First-principles data

| formula | symmetry | case | method | remark | result | lab value |
|---|---|---|---|---|---|---|
| Cd$_2$Hg$_4$S$_3$Te$_3$ | P3m1, no. 156 | - | r2SCAN | doubtful: it includes the strain energy of another functional's geometry | formation energy -0.33 eV/atom | - |
| NbSi$_8$Ti$_2$V | C222, no. 21 | +2.25% shear strain between [010] and [100] | PBE | - | calculated band gap 0.00 eV | - |
| CoO$_6$Sc$_2$Sn | P$\bar{6}$m2, no. 187 | - | PBEsol | - | formation energy -2.29 eV/atom | - |
| AlAs$_3$Ga$_2$ | P3m1, no. 156 | - | GW (G0W0@PBE) | - | calculated band gap 1.76 eV | - |
| ordered PbZr$_{0.5}$Hf$_{0.5}$O$_3$ | R3m, no. 160 | - | MACE-MPA-0 (machine-learned potential) | - | formation energy -2.66 eV/atom | - |
| orthorhombic PtSi | Pnma | +2% uniaxial strain along [100] | PBEsol | - | lattice constant a 5.696 Å; lattice constant b 3.577 Å; lattice constant c 5.889 Å; density 12.35 g/cm³; mean distance to the nearest neighbour 2.432 Å; shortest distance from Pt to its first shell of neighbours 2.432 Å | PtSi (Pnma): a = 5.595, b = 3.603, c = 5.932 Å (diffraction, on the paper's own axes); unstrained PtSi (MnP type, Pnma): density 12.394 g/cm³ (X-ray density) |
| AlBSb2 | - | sheet | LDA | - | calculated band gap 0.65 eV | - |
| cubic barium titanium oxide | Pm$\bar{3}$m, no. 221 | - | r2SCAN | - | energy relative to the Amm2 structure 8.39 meV/atom | - |